Relaxed structures from a DFT study of Cr on Dy's site in Dy2O3 (Ia-3)

They can include metastable forms and reference structures, such as a clean host or a free molecule. Learned potentials proposed many of the starting structures, and made any amorphous part.

A periodic cell (CrDy31O48, charge -2, atomic moments summing to 4 μB), relaxed in r2SCAN with forces of up to 0.16 eV/Å left:
80
Lattice="0 0 -10.5989 0 10.5989 0 10.5989 0 0" pbc="T T T"
Dy 5.311 0.013 -10.59
Dy 2.625 2.972 -10.58
Dy 0.011 5.322 -10.586
Dy 5.312 5.312 -10.587
Dy 7.986 7.66 -10.578
Dy 2.643 8.301 -10.59
Cr 0.174 0.233 -9.824
O 3.847 1.4 -9.537
O 6.799 3.945 -9.549
O 1.508 6.67 -9.536
O 9.072 9.225 -9.463
O 9.447 1.639 -9.186
O 1.048 3.846 -9.2
O 6.362 6.815 -9.217
O 4.296 9.13 -9.203
O 6.67 1.058 -9.099
O 3.947 4.281 -9.074
O 9.23 6.347 -9.09
O 1.454 9.453 -9.023
Dy 5.319 2.663 -8.289
Dy 10.591 7.98 -8.283
Dy 3 0.031 -7.958
Dy 8.293 0.025 -7.954
Dy 2.311 5.314 -7.941
Dy 7.621 5.301 -7.948
Dy 0.029 2.642 -7.604
Dy 5.313 7.969 -7.598
O 9.237 4.267 -6.783
O 3.943 6.356 -6.784
O 6.677 9.568 -6.781
O 1.401 1.046 -6.746
O 4.272 1.518 -6.657
O 6.359 3.814 -6.652
O 1.051 6.799 -6.658
O 9.553 9.098 -6.633
O 9.115 1.393 -6.317
O 1.515 3.937 -6.326
O 6.803 6.675 -6.337
O 3.815 9.236 -6.336
Dy 0.001 0.006 -5.282
Dy 5.296 0.005 -5.286
Dy 2.646 2.301 -5.271
Dy 7.971 3.002 -5.27
Dy 0.007 5.306 -5.287
Dy 5.308 5.31 -5.283
Dy 2.649 7.62 -5.296
Dy 7.958 8.299 -5.283
O 6.783 1.388 -4.262
O 9.093 6.662 -4.264
O 1.485 9.23 -4.308
O 3.801 3.945 -4.24
O 1.031 1.501 -3.936
O 9.57 3.827 -3.913
O 4.265 6.81 -3.915
O 6.332 9.099 -3.933
O 3.923 1.041 -3.802
O 6.672 4.264 -3.779
O 1.385 6.341 -3.806
O 9.22 9.552 -3.79
Dy 5.277 2.648 -2.98
Dy 0.024 7.966 -2.973
Dy 7.62 0.033 -2.638
Dy 2.997 5.322 -2.618
Dy 8.306 5.314 -2.631
Dy 2.288 10.578 -2.588
Dy 0.024 2.621 -2.273
Dy 5.316 7.968 -2.288
O 9.098 1.236 -1.66
O 1.389 4.318 -1.456
O 6.683 6.358 -1.487
O 1.236 8.924 -1.488
O 3.977 9.576 -1.484
O 6.285 1.499 -1.373
O 4.265 3.824 -1.356
O 9.552 6.818 -1.369
O 1.614 1.459 -1.154
O 9.111 3.989 -1.015
O 3.835 6.682 -1.028
O 6.815 9.242 -1.037
Dy 7.97 2.317 -0.045

A periodic cell (CrDy31O48, charge -1, atomic moments summing to 3.5 μB), relaxed in r2SCAN:
80
Lattice="0 0 -10.5989 0 10.5989 0 10.5989 0 0" pbc="T T T"
Dy 7.998 2.258 -10.569
O 3.816 1.373 -9.552
O 6.802 3.914 -9.555
O 1.486 6.69 -9.564
O 9.04 9.193 -9.518
O 9.534 1.504 -9.182
O 1.048 3.812 -9.223
O 6.34 6.79 -9.231
O 4.229 9.107 -9.229
O 1.302 9.641 -9.204
O 6.663 1.028 -9.097
O 3.931 4.255 -9.094
O 9.227 6.327 -9.11
Dy 5.303 2.642 -8.293
Dy 10.58 7.999 -8.349
Dy 2.957 0.006 -7.985
Dy 2.297 5.309 -7.955
Dy 7.609 5.29 -7.955
Dy 8.313 10.59 -7.973
Dy 10.596 2.627 -7.621
Dy 5.294 7.954 -7.616
O 1.373 1.041 -6.787
O 9.227 4.247 -6.794
O 3.927 6.342 -6.799
O 6.668 9.546 -6.791
O 4.248 1.489 -6.676
O 6.347 3.794 -6.668
O 1.034 6.803 -6.687
O 9.564 9.096 -6.67
O 3.787 9.228 -6.361
O 9.111 1.368 -6.325
O 1.51 3.931 -6.341
O 6.79 6.666 -6.35
Dy 2.647 2.297 -5.294
Dy 7.962 2.978 -5.293
Dy 0 5.291 -5.301
Dy 5.299 5.291 -5.3
Dy 2.637 7.604 -5.308
Dy 7.952 8.286 -5.306
Dy 0 10.591 -5.3
Dy 5.298 10.591 -5.301
O 3.809 3.918 -4.251
O 9.089 6.651 -4.261
O 1.488 9.215 -4.277
O 6.811 1.355 -4.241
O 1.037 1.485 -3.927
O 9.563 3.779 -3.915
O 4.252 6.79 -3.933
O 6.353 9.096 -3.921
O 3.931 1.036 -3.807
O 6.671 4.241 -3.802
O 1.371 6.335 -3.808
O 9.226 9.543 -3.812
Dy 5.305 2.629 -2.984
Dy 0.003 7.955 -2.98
Dy 2.988 5.293 -2.646
Dy 8.302 5.274 -2.646
Dy 2.284 10.589 -2.626
Dy 7.641 10.575 -2.617
Dy 0.018 2.586 -2.254
Dy 5.295 7.94 -2.306
O 1.372 4.251 -1.492
O 6.666 6.326 -1.507
O 3.938 9.556 -1.501
O 9.3 0.943 -1.393
O 6.373 1.477 -1.372
O 4.257 3.792 -1.37
O 9.551 6.77 -1.379
O 1.07 9.073 -1.421
O 1.549 1.383 -1.073
O 9.113 3.892 -1.036
O 3.797 6.668 -1.046
O 6.784 9.209 -1.049
Cr 0.003 0.002 -0.004
Dy 2.637 2.969 -0.003
Dy 0 5.293 0
Dy 5.299 5.29 0
Dy 7.96 7.611 0.001
Dy 2.601 8.324 -0.031
Dy 5.3 10.59 0

A periodic cell (CrDy31O48, charge -3, atomic moments summing to 3.4 μB), relaxed in r2SCAN with forces of up to 0.22 eV/Å left:
80
Lattice="0 0 -10.5989 0 10.5989 0 10.5989 0 0" pbc="T T T"
Dy 7.933 7.595 -10.588
Dy 2.61 8.308 -10.59
Dy 2.547 2.928 -10.462
Cr 0.397 0.787 -10.254
O 3.955 1.394 -9.627
O 6.794 3.905 -9.571
O 1.484 6.682 -9.572
O 8.888 9.079 -9.37
O 9.448 1.513 -9.158
O 0.97 3.975 -9.178
O 6.307 6.763 -9.23
O 4.277 9.137 -9.225
O 6.688 1.028 -9.104
O 3.911 4.251 -9.077
O 9.203 6.29 -9.129
O 1.394 9.451 -9.049
Dy 5.318 2.63 -8.316
Dy 10.554 7.997 -8.332
Dy 2.88 0.124 -8.083
Dy 2.275 5.324 -7.955
Dy 7.611 5.27 -7.966
Dy 8.296 10.58 -7.96
Dy 0.128 2.548 -7.664
Dy 5.277 7.973 -7.621
O 9.224 4.239 -6.805
O 3.928 6.344 -6.798
O 6.659 9.542 -6.785
O 4.258 1.511 -6.684
O 6.351 3.79 -6.671
O 1.017 6.781 -6.683
O 1.393 0.977 -6.645
O 9.56 9.085 -6.624
O 6.782 6.655 -6.355
O 3.787 9.218 -6.351
O 9.135 1.368 -6.316
O 1.522 3.908 -6.332
Dy 2.648 2.27 -5.278
Dy 7.978 2.97 -5.312
Dy 5.291 5.281 -5.309
Dy 10.588 5.263 -5.329
Dy 2.63 7.602 -5.328
Dy 7.942 8.272 -5.305
Dy 5.266 10.578 -5.33
Dy 10.577 10.585 -5.259
O 6.782 1.356 -4.282
O 9.075 6.622 -4.288
O 1.464 9.187 -4.314
O 3.803 3.916 -4.244
O 6.316 9.069 -3.955
O 1.046 1.471 -3.908
O 9.564 3.784 -3.925
O 4.24 6.776 -3.934
O 3.93 1.014 -3.815
O 6.664 4.231 -3.813
O 1.367 6.293 -3.826
O 9.198 9.501 -3.789
Dy 5.282 2.622 -2.983
Dy 0.009 7.92 -2.996
Dy 8.284 5.275 -2.653
Dy 7.616 10.594 -2.656
Dy 2.983 5.276 -2.618
Dy 2.304 10.513 -2.637
Dy 0.023 2.601 -2.28
Dy 5.292 7.932 -2.312
O 9.142 1.161 -1.644
O 1.381 4.252 -1.457
O 6.638 6.298 -1.521
O 1.233 8.884 -1.526
O 3.985 9.551 -1.505
O 6.331 1.473 -1.389
O 4.255 3.784 -1.374
O 9.51 6.798 -1.403
O 1.643 1.347 -1.161
O 6.81 9.189 -1.089
O 9.088 3.953 -1.042
O 3.807 6.654 -1.034
Dy 7.995 2.264 -0.035
Dy 5.276 5.258 -0.01
Dy 10.589 5.33 -0.017
Dy 5.338 10.574 -0.003

A periodic cell (CrDy31O48, charge -3, atomic moments summing to 2.1 μB), relaxed in r2SCAN with forces of up to 0.26 eV/Å left:
80
Lattice="0 0 -10.5989 0 10.5989 0 10.5989 0 0" pbc="T T T"
Dy 5.278 5.25 -10.589
Dy 7.95 7.609 -10.582
Dy 2.557 2.916 -10.485
Cr 0.424 0.465 -10.079
O 3.937 1.379 -9.603
O 6.79 3.899 -9.559
O 1.501 6.695 -9.56
O 8.984 9.146 -9.406
O 9.525 1.505 -9.269
O 0.992 3.934 -9.211
O 6.311 6.777 -9.231
O 4.253 9.128 -9.225
O 1.371 9.543 -9.182
O 6.701 1.032 -9.107
O 3.906 4.221 -9.065
O 9.233 6.324 -9.119
Dy 5.33 2.64 -8.293
Dy 10.566 7.99 -8.331
Dy 2.931 0.102 -8.041
Dy 2.306 5.322 -7.951
Dy 7.625 5.272 -7.973
Dy 8.277 10.563 -7.945
Dy 0.11 2.56 -7.665
Dy 5.281 7.959 -7.623
O 9.246 4.221 -6.833
O 3.944 6.354 -6.776
O 6.65 9.546 -6.785
O 1.384 0.98 -6.654
O 4.229 1.527 -6.69
O 6.367 3.814 -6.657
O 1.042 6.788 -6.699
O 9.554 9.073 -6.623
O 9.129 1.366 -6.362
O 1.536 3.894 -6.369
O 6.812 6.671 -6.447
O 3.762 9.237 -6.377
Dy 2.644 2.289 -5.262
Dy 7.968 2.97 -5.313
Dy 0.01 5.264 -5.345
Dy 2.629 7.612 -5.32
Dy 5.25 10.597 -5.323
Dy 10.558 10.571 -5.261
Dy 5.397 5.387 -5.202
Dy 7.864 8.213 -5.219
O 6.77 1.36 -4.306
O 9.193 6.64 -4.347
O 1.47 9.218 -4.297
O 3.819 3.932 -4.234
O 1.04 1.482 -3.876
O 9.559 3.807 -3.946
O 4.156 6.803 -3.916
O 6.257 9.184 -3.948
O 3.896 1.024 -3.802
O 6.682 4.144 -3.782
O 1.37 6.283 -3.828
O 9.185 9.505 -3.781
Dy 5.272 2.617 -2.981
Dy 0.014 7.92 -3.01
Dy 7.594 0.007 -2.667
Dy 8.224 5.377 -2.732
Dy 2.978 5.274 -2.629
Dy 2.268 10.528 -2.596
Dy 5.387 7.854 -2.374
Dy 10.559 2.64 -2.306
O 9.091 1.218 -1.685
O 1.376 4.225 -1.462
O 1.243 8.874 -1.522
O 3.991 9.547 -1.523
O 6.3 1.466 -1.379
O 4.225 3.752 -1.351
O 6.666 6.26 -1.393
O 9.518 6.815 -1.409
O 6.823 9.186 -1.08
O 1.445 1.289 -0.991
O 9.079 3.985 -1.043
O 3.83 6.634 -1.047
Dy 7.973 2.281 -0.064
Dy 10.584 5.33 -0.036
Dy 2.665 8.272 -0.043
Dy 5.332 10.556 -0.019

A periodic cell (CrDy31O48, charge -2, atomic moments summing to 4.1 μB), relaxed in r2SCAN with forces of up to 0.17 eV/Å left:
80
Lattice="0 0 -10.5989 0 10.5989 0 10.5989 0 0" pbc="T T T"
Dy 7.952 2.289 -10.597
Dy 2.594 2.955 -10.59
Dy 5.278 5.295 -10.585
Dy 10.577 5.297 -10.585
Dy 7.961 7.638 -10.576
Dy 2.605 8.302 -10.576
Cr 0.005 10.581 -10.58
Dy 5.277 10.595 -10.583
O 3.785 1.373 -9.536
O 6.758 3.924 -9.545
O 1.476 6.649 -9.549
O 9.059 9.219 -9.502
O 1.029 3.809 -9.203
O 6.332 6.792 -9.214
O 4.272 9.108 -9.203
O 6.624 1.03 -9.09
O 9.405 1.63 -9.13
O 3.905 4.25 -9.085
O 9.2 6.322 -9.096
O 1.409 9.475 -9.024
Dy 5.276 2.638 -8.28
Dy 10.581 7.988 -8.308
Dy 8.302 0.024 -7.979
Dy 2.952 10.585 -7.953
Dy 2.28 5.297 -7.94
Dy 7.59 5.282 -7.947
Dy 10.567 2.636 -7.606
Dy 5.292 7.957 -7.594
O 1.359 1.05 -6.772
O 9.202 4.259 -6.766
O 3.91 6.34 -6.785
O 6.659 9.559 -6.784
O 6.323 3.796 -6.652
O 1.015 6.785 -6.664
O 9.536 9.106 -6.652
O 4.238 1.503 -6.645
O 9.091 1.375 -6.292
O 1.488 3.935 -6.315
O 6.778 6.662 -6.334
O 3.798 9.22 -6.323
Dy 2.621 2.298 -5.277
Dy 7.939 2.984 -5.268
Dy 5.277 5.296 -5.284
Dy 10.577 5.297 -5.285
Dy 2.618 7.606 -5.298
Dy 7.934 8.297 -5.293
Dy 5.279 10.594 -5.287
Dy 10.577 10.597 -5.285
O 9.068 6.658 -4.253
O 1.464 9.217 -4.278
O 6.76 1.371 -4.244
O 3.777 3.93 -4.234
O 1.022 1.488 -3.918
O 9.54 3.806 -3.905
O 4.235 6.794 -3.916
O 6.318 9.089 -3.923
O 3.897 1.032 -3.787
O 6.644 4.252 -3.783
O 1.352 6.333 -3.801
O 9.199 9.541 -3.798
Dy 5.265 2.634 -2.974
Dy 10.587 7.956 -2.963
Dy 7.608 0.009 -2.617
Dy 2.965 5.309 -2.622
Dy 8.274 5.295 -2.629
Dy 2.253 10.57 -2.593
Dy 10.572 2.602 -2.264
Dy 5.28 7.954 -2.288
O 9.142 1.125 -1.551
O 1.354 4.267 -1.474
O 6.649 6.341 -1.486
O 3.929 9.562 -1.48
O 6.279 1.481 -1.366
O 4.223 3.798 -1.355
O 9.526 6.785 -1.366
O 1.142 8.97 -1.434
O 1.495 1.371 -1.066
O 9.08 3.948 -1.02
O 3.797 6.668 -1.025
O 6.773 9.22 -1.034

A periodic cell (CrDy31O48, charge +3), relaxed in r2SCAN with forces of up to 0.24 eV/Å left:
80
Lattice="0 0 -10.5989 0 10.5989 0 10.5989 0 0" pbc="T T T"
Dy 7.966 2.264 -10.569
Dy 2.672 2.99 -10.535
O 9.342 9.378 -9.859
O 3.848 1.376 -9.56
O 6.84 3.898 -9.569
O 1.5 6.743 -9.566
O 9.892 1.261 -9.393
O 1.217 9.895 -9.347
O 1.047 3.834 -9.22
O 6.364 6.809 -9.247
O 4.162 9.101 -9.238
O 6.752 1.028 -9.108
O 3.931 4.242 -9.101
O 9.248 6.439 -9.105
Dy 5.341 2.659 -8.283
Dy 0.032 7.953 -8.333
Dy 8.344 10.565 -7.961
Dy 3.008 0.065 -7.932
Dy 2.326 5.329 -7.937
Dy 7.631 5.316 -7.946
Dy 0.076 2.659 -7.604
Dy 5.287 7.941 -7.622
O 1.391 1.033 -6.763
O 9.257 4.24 -6.814
O 3.925 6.356 -6.781
O 6.706 9.563 -6.832
O 4.255 1.494 -6.679
O 6.37 3.813 -6.683
O 1.04 6.827 -6.696
O 9.575 9.102 -6.74
O 9.118 1.357 -6.446
O 1.508 3.916 -6.355
O 6.792 6.68 -6.36
O 3.796 9.244 -6.353
Dy 2.671 2.314 -5.268
Dy 7.957 2.972 -5.322
Dy 0.01 5.294 -5.3
Dy 5.309 5.296 -5.299
Dy 2.66 7.619 -5.278
Dy 7.946 8.279 -5.332
Dy 0.01 10.595 -5.3
Dy 5.309 10.596 -5.3
O 6.822 1.348 -4.245
O 3.827 3.912 -4.24
O 9.111 6.674 -4.246
O 1.5 9.235 -4.151
O 1.042 1.491 -3.861
O 9.577 3.764 -3.904
O 4.248 6.778 -3.916
O 6.362 9.099 -3.921
O 3.911 1.028 -3.767
O 6.693 4.235 -3.817
O 1.361 6.35 -3.787
O 9.227 9.559 -3.838
Dy 5.33 2.65 -2.977
Dy 10.54 7.93 -3
Dy 2.987 5.274 -2.654
Dy 8.293 5.263 -2.662
Dy 7.61 10.527 -2.666
Dy 2.276 0.031 -2.639
Dy 10.586 2.637 -2.264
Dy 5.278 7.932 -2.317
O 1.37 4.155 -1.494
O 6.687 6.35 -1.498
O 3.864 9.563 -1.492
O 6.455 1.49 -1.361
O 4.254 3.783 -1.353
O 9.572 6.759 -1.379
O 9.399 0.703 -1.254
O 0.718 9.334 -1.204
O 9.118 3.851 -1.033
O 3.777 6.694 -1.03
O 6.769 9.215 -1.038
O 1.278 1.215 -0.744
Dy 7.945 7.601 -0.065
Dy 0.009 5.296 0
Dy 5.309 5.295 0
Dy 2.655 8.326 -0.028
Cr 0.009 10.592 -0.002
Dy 5.309 10.596 -0.001

A periodic cell (CrDy31O48, charge -2, atomic moments summing to 4.1 μB), relaxed in r2SCAN with forces of up to 0.12 eV/Å left:
80
Lattice="0 0 -10.5989 0 10.5989 0 10.5989 0 0" pbc="T T T"
Dy 8.005 2.273 -10.594
Dy 7.969 7.618 -10.588
O 6.797 3.916 -9.564
O 1.499 6.663 -9.558
O 3.819 1.376 -9.549
O 8.976 9.142 -9.427
O 9.489 1.556 -9.169
O 1.064 3.808 -9.221
O 6.346 6.779 -9.225
O 4.279 9.107 -9.223
O 6.661 1.031 -9.103
O 3.948 4.264 -9.089
O 9.23 6.304 -9.111
O 1.387 9.513 -9.078
Dy 5.311 2.639 -8.297
Dy 10.584 7.99 -8.324
Dy 8.316 0.008 -7.973
Dy 2.308 5.304 -7.957
Dy 7.62 5.278 -7.962
Dy 2.967 10.588 -7.98
Dy 10.596 2.63 -7.63
Dy 5.32 7.957 -7.613
O 1.384 1.048 -6.794
O 9.233 4.256 -6.779
O 3.942 6.344 -6.8
O 6.68 9.555 -6.783
O 4.264 1.497 -6.671
O 6.353 3.793 -6.666
O 1.044 6.792 -6.681
O 9.573 9.101 -6.647
O 3.814 9.225 -6.352
O 9.124 1.378 -6.304
O 1.516 3.935 -6.34
O 6.808 6.663 -6.345
Dy 2.651 2.3 -5.301
Dy 7.972 2.984 -5.285
Dy 0.01 5.296 -5.3
Dy 5.309 5.295 -5.3
Dy 2.646 7.607 -5.314
Dy 7.966 8.292 -5.299
Dy 0.009 10.596 -5.299
Dy 5.309 10.595 -5.3
O 3.809 3.929 -4.254
O 9.102 6.658 -4.26
O 1.493 9.214 -4.296
O 6.803 1.367 -4.247
O 1.045 1.492 -3.953
O 9.574 3.8 -3.919
O 4.264 6.798 -3.934
O 6.354 9.095 -3.928
O 3.938 1.037 -3.818
O 6.675 4.248 -3.8
O 1.384 6.336 -3.82
O 9.233 9.545 -3.806
Dy 5.297 2.635 -2.987
Dy 0.022 7.963 -2.969
Dy 7.651 0.004 -2.618
Dy 2.997 5.314 -2.637
Dy 8.309 5.287 -2.643
Dy 2.302 10.583 -2.628
Dy 0.032 2.6 -2.275
Dy 5.306 7.952 -2.303
O 9.231 1.076 -1.52
O 1.386 4.288 -1.49
O 6.67 6.329 -1.51
O 3.957 9.561 -1.496
O 6.337 1.484 -1.376
O 4.272 3.814 -1.375
O 9.553 6.784 -1.378
O 1.129 9.037 -1.431
O 1.644 1.451 -1.175
O 6.797 9.216 -1.051
O 9.118 3.929 -1.041
O 3.821 6.676 -1.035
Dy 2.648 2.975 -0.012
Dy 0.009 5.296 -0.001
Dy 5.309 5.296 0
Dy 2.613 8.318 -0.006
Cr 0.011 10.591 -0.002
Dy 5.309 10.596 0

A periodic cell (CrDy31O48, charge +2, atomic moments summing to 1 μB), relaxed in r2SCAN with forces of up to 0.25 eV/Å left:
80
Lattice="0 0 -10.5989 0 10.5989 0 10.5989 0 0" pbc="T T T"
Dy 2.651 2.995 -10.538
Cr 0.183 10.517 -10.419
O 9.373 9.361 -9.822
O 3.837 1.375 -9.561
O 6.827 3.909 -9.572
O 1.503 6.741 -9.544
O 9.892 1.247 -9.406
O 6.36 6.818 -9.251
O 1.268 9.816 -9.253
O 1.048 3.846 -9.212
O 4.157 9.096 -9.225
O 6.758 1.03 -9.13
O 3.925 4.241 -9.111
O 9.236 6.425 -9.099
Dy 5.354 2.66 -8.308
Dy 0.013 7.913 -8.308
Dy 7.619 5.306 -7.96
Dy 8.345 10.565 -7.987
Dy 3.057 0.069 -7.9
Dy 2.327 5.318 -7.932
Dy 0.071 2.655 -7.617
Dy 5.294 7.939 -7.616
O 1.396 1.022 -6.775
O 9.254 4.242 -6.824
O 3.922 6.357 -6.779
O 6.701 9.562 -6.842
O 4.272 1.494 -6.677
O 6.362 3.807 -6.687
O 1.042 6.812 -6.677
O 9.577 9.107 -6.74
O 9.116 1.363 -6.459
O 1.498 3.905 -6.354
O 6.79 6.669 -6.363
O 3.801 9.236 -6.337
Dy -0.001 0.001 -5.292
Dy 2.67 2.306 -5.266
Dy 7.952 2.977 -5.323
Dy 0.001 5.291 -5.289
Dy 5.306 5.293 -5.3
Dy 2.659 7.611 -5.264
Dy 7.945 8.28 -5.329
Dy 5.32 10.587 -5.281
O 6.815 1.358 -4.258
O 3.809 3.916 -4.245
O 9.116 6.681 -4.245
O 1.498 9.235 -4.157
O 1.053 1.487 -3.866
O 9.556 3.777 -3.921
O 4.245 6.772 -3.915
O 6.352 9.077 -3.945
O 9.223 9.543 -3.852
O 3.911 1.027 -3.77
O 6.683 4.24 -3.818
O 1.355 6.354 -3.773
Dy 5.315 2.644 -2.986
Dy 10.547 7.955 -2.975
Dy 8.286 5.278 -2.662
Dy 2.257 0.015 -2.619
Dy 2.981 5.27 -2.645
Dy 7.636 10.582 -2.647
Dy 10.528 2.616 -2.28
Dy 5.295 7.941 -2.329
O 9.223 1.006 -1.496
O 1.376 4.165 -1.473
O 6.692 6.362 -1.498
O 3.881 9.552 -1.498
O 6.358 1.487 -1.361
O 4.242 3.781 -1.358
O 9.567 6.772 -1.379
O 0.835 9.3 -1.184
O 9.104 3.92 -1.023
O 3.789 6.679 -1.038
O 6.782 9.222 -1.037
O 1.244 1.186 -0.711
Dy 7.962 7.619 -0.059
Dy 7.994 2.23 -0.047
Dy 0.008 5.291 -0.016
Dy 5.325 5.284 -0.011
Dy 2.674 8.289 -0.047
Dy 5.308 10.594 -0.009

A periodic cell (CrDy63O96, charge +3), relaxed in r2SCAN:
160
Lattice="-10.5989 -10.5989 0 -10.5989 0 -10.5989 0 -10.5989 -10.5989" pbc="T T T"
O -11.779 -11.817 -20.479
O -14.836 -14.371 -19.844
O -17.301 -16.943 -19.717
Dy -12.889 -10.635 -18.57
Dy -13.593 -15.877 -18.545
Dy -15.915 -13.241 -18.218
Dy -10.528 -7.914 -18.196
O -17.288 -14.835 -17.395
O -11.648 -12.095 -17.365
O -14.501 -11.617 -17.437
O -9.212 -9.573 -17.417
O -16.931 -19.698 -17.284
O -14.858 -17.375 -17.285
O -12.106 -9.23 -17.098
O -19.719 -17.292 -16.961
O -14.419 -14.51 -16.956
Dy -13.262 -18.198 -15.906
Dy -15.908 -15.886 -15.904
Dy -10.601 -15.902 -15.891
Dy -18.553 -13.572 -15.881
Dy -13.255 -12.909 -15.913
Dy -10.592 -10.604 -15.906
Dy -7.937 -8.289 -15.876
O -17.411 -17.263 -14.862
O -12.101 -14.519 -14.871
O -9.118 -11.963 -14.879
O -14.395 -9.229 -14.867
O -14.394 -19.82 -14.846
O -9.571 -9.105 -14.553
O -11.658 -17.396 -14.519
O -16.96 -14.4 -14.526
O -14.853 -12.101 -14.548
O -11.974 -11.632 -14.45
O -11.644 -6.798 -14.54
O -14.538 -16.933 -14.416
O -9.232 -14.856 -14.393
O -19.848 -14.828 -14.383
O -6.674 -9.544 -14.409
Dy -15.9 -18.535 -13.597
Dy -10.603 -13.24 -13.6
Dy -18.216 -15.898 -13.255
Dy -12.93 -15.874 -13.26
Dy -13.586 -10.596 -13.26
Dy -8.295 -10.598 -13.253
Dy -12.904 -5.322 -13.261
Dy -2.968 -10.602 -13.241
Dy -10.693 -18.538 -12.904
Dy -15.902 -13.242 -12.929
Dy -5.31 -13.246 -12.913
Dy -10.597 -7.951 -12.91
O -11.978 -20.155 -12.09
O -9.223 -17.053 -12.083
O -14.545 -14.832 -12.113
O -17.359 -11.646 -12.088
O -6.665 -11.633 -12.1
O -11.974 -9.548 -12.103
O -9.232 -6.33 -12.083
O -11.654 -14.392 -11.985
O -9.554 -12.087 -11.982
O -14.861 -9.115 -11.973
O -4.247 -9.078 -11.97
O -6.351 -6.78 -11.978
O -11.623 -3.81 -11.967
O -14.436 -11.964 -11.658
O -20.467 -11.856 -11.729
O -9.096 -9.217 -11.655
O -12.118 -17.257 -11.645
O -17.413 -14.5 -11.635
O -6.797 -14.53 -11.646
O -3.796 -11.958 -11.622
O -12.087 -6.662 -11.635
Dy -2.654 -8.327 -10.675
Dy -13.252 -2.985 -10.667
Dy -15.88 -15.907 -10.604
Dy -10.612 -15.87 -10.617
Dy -5.296 -15.882 -10.607
Dy -13.255 -13.575 -10.604
Dy -18.502 -12.92 -10.625
Dy -7.954 -12.897 -10.603
Dy -15.886 -10.587 -10.61
Dy -10.597 -10.591 -10.602
Dy -5.314 -10.597 -10.606
Dy -13.244 -8.291 -10.603
Dy -7.937 -7.606 -10.6
Dy -10.592 -5.318 -10.604
Dy -7.942 -18.171 -10.534
Cr -10.402 -0.075 -10.406
O -9.107 -14.521 -9.561
O -12.102 -11.959 -9.556
O -17.401 -9.221 -9.577
O -14.401 -6.656 -9.556
O -3.782 -6.681 -9.575
O -0.646 -9.419 -9.455
O -6.764 -9.216 -9.545
O -9.1 -3.849 -9.54
O -9.319 -0.754 -9.255
O -9.586 -17.38 -9.226
O -14.862 -14.391 -9.236
O -17.044 -12.107 -9.224
O -6.347 -12.077 -9.229
O -11.645 -9.089 -9.225
O -9.541 -6.768 -9.221
O -11.97 -14.843 -9.122
O -9.227 -11.631 -9.105
O -14.541 -9.556 -9.11
O -3.817 -9.546 -9.139
O -6.652 -6.341 -9.097
O -11.97 -4.153 -9.088
Dy -10.604 -13.231 -8.296
Dy -15.871 -7.923 -8.302
Dy -5.271 -7.944 -8.298
Dy -10.579 -2.704 -8.289
Dy -2.983 -5.292 -7.964
Dy -8.303 -15.856 -7.942
Dy -12.903 -10.589 -7.949
Dy -7.611 -10.585 -7.946
Dy -18.128 -10.526 -7.89
Dy -8.266 -5.308 -7.94
Dy -10.595 -7.942 -7.604
Dy -5.298 -2.659 -7.603
O -14.53 -11.639 -6.802
O -9.224 -9.547 -6.76
O -1.352 -6.351 -6.816
O -11.967 -6.328 -6.806
O -6.673 -4.246 -6.782
O -9.557 -14.39 -6.661
O -11.629 -12.073 -6.664
O -6.336 -9.085 -6.661
O -4.239 -6.788 -6.68
O -9.562 -3.789 -6.688
O -3.802 -3.924 -6.353
O -6.802 -11.958 -6.337
O -12.082 -9.217 -6.33
O -9.09 -6.659 -6.338
O -6.794 -1.361 -6.338
Dy -10.605 -15.886 -5.296
Dy -13.257 -12.9 -5.316
Dy -10.615 -10.58 -5.293
Dy -5.303 -10.59 -5.305
Dy -7.943 -8.279 -5.29
Dy -2.65 -7.612 -5.324
Dy -5.292 -5.3 -5.298
Dy -7.937 -2.994 -5.282
Dy -5.275 -0.006 -5.272
O -6.782 -6.678 -4.242
O -1.486 -3.908 -4.237
O -9.092 -11.959 -4.12
O -6.347 -3.814 -3.915
O -4.251 -1.501 -3.923
O -11.978 -11.647 -3.82
O -6.697 -9.576 -3.767
O -9.538 -9.092 -3.841
O -3.913 -6.352 -3.811
Dy -10.671 -13.251 -2.99
Dy -5.29 -7.944 -2.989
Dy -8.33 -10.562 -2.646
Dy -7.616 -5.318 -2.645
O -3.898 -4.236 -1.488
O -6.348 -6.811 -1.354
O -9.381 -9.456 -0.654
